We ran r2SCAN+rVV10 on CsKH2 (P63/mmc) and found that its formation energy is -0.29 eV per atom. We ran PBE on LuNiGe2 (Immm, #71) and found that its volume is 17.3 Å³ per atom. As measured, it has a volume of 16.95 Å³/atom (293 K, diffraction).